Calculated properties

Compound, Space group, System, Theory, Remark, Result, measured
calcium lanthanum ruthenium oxide Ca2LaRuO6, #148, in the Ba2LaRuO6 lattice, DFT (r2SCAN), -, highest spin magnetic moment among all atomic sites 1.712 Bohr magnetons, -
rubidium lithium iron oxide Rb2Li3FeO4, #72, -, DFT (r2SCAN), -, highest spin magnetic moment among all atomic sites 3.900 Bohr magnetons, -
Ba2LaRuO6, R-3, -, DFT (PBE), -, highest spin magnetic moment among all atomic sites 1.992 Bohr magnetons, "Ba2LaRuO6 (P-1): ordered moment = 1.96 μB (powder, for Ru, neutron diffraction)"
manganese tin tantalum oxide MnSnTa2O8, #12, +0.8% isotropic strain within the (100) plane, DFT (PBEsol), -, highest spin magnetic moment among all atomic sites 4.324 Bohr magnetons; strain energy E_s 0.559 meV atom⁻¹; mean in-plane stress (negative in compression) 0.918 GPa, -
scacchite (MnCl2), -, in the CdCl2 lattice, DFT (r2SCAN), -, highest spin magnetic moment among all atomic sites 4.458 Bohr magnetons, -
PbVO3, P4mm, spins alternating (001) planes, hybrid DFT (HSE06), -, highest spin magnetic moment among all atomic sites 0.989 Bohr magnetons, -
europium silicide EuSi2, #213, -, hybrid DFT (HSE06), -, highest spin magnetic moment among all atomic sites 6.703 Bohr magnetons, -
lead vanadium chromium oxide PbVCrO4, #62, -, DFT (r2SCAN), -, highest spin magnetic moment among all atomic sites 2.950 Bohr magnetons, -
CoF2, P42/mnm, -, PBE+U, -, highest spin magnetic moment among all atomic sites 2.799 Bohr magnetons, "ordered moment = 2.57 μB (rutile, powder, for Co, neutron diffraction)"
titanium fluoride TiF3, -, "2D sheet, under an in-plane biaxial strain of -1%", HSEsol, -, highest spin magnetic moment among all atomic sites 0.929 Bohr magnetons, -
Ti3VO8, C2/m, +5.4% shear strain between [010] and [100], DFT (PBE), -, highest spin magnetic moment among all atomic sites 0.875 Bohr magnetons; strain energy E_s 10.23 meV atom⁻¹; shear stress τ 5.888 GPa, -
potassium iron cobalt fluoride K3FeCo2F9, #194, -, PBE+U, -, highest spin magnetic moment among all atomic sites 3.800 Bohr magnetons, -
barium ruthenium iron oxide Ba3Ru2FeO9, #194, -, DFT (r2SCAN), -, highest spin magnetic moment among all atomic sites 4.030 Bohr magnetons, -
Na2Co2B2O7, #163, -, PBE+U, -, highest spin magnetic moment among all atomic sites 3.020 Bohr magnetons, -
GaVS2Se2, #6, -, PBE+D3(BJ), doubtful, highest spin magnetic moment among all atomic sites 0.330 Bohr magnetons, -
hafnium niobium titanium oxide HfNbTi2O8, #35, pressurized to 10 GPa, DFT (LDA), -, highest spin magnetic moment among all atomic sites 0.000 Bohr magnetons, -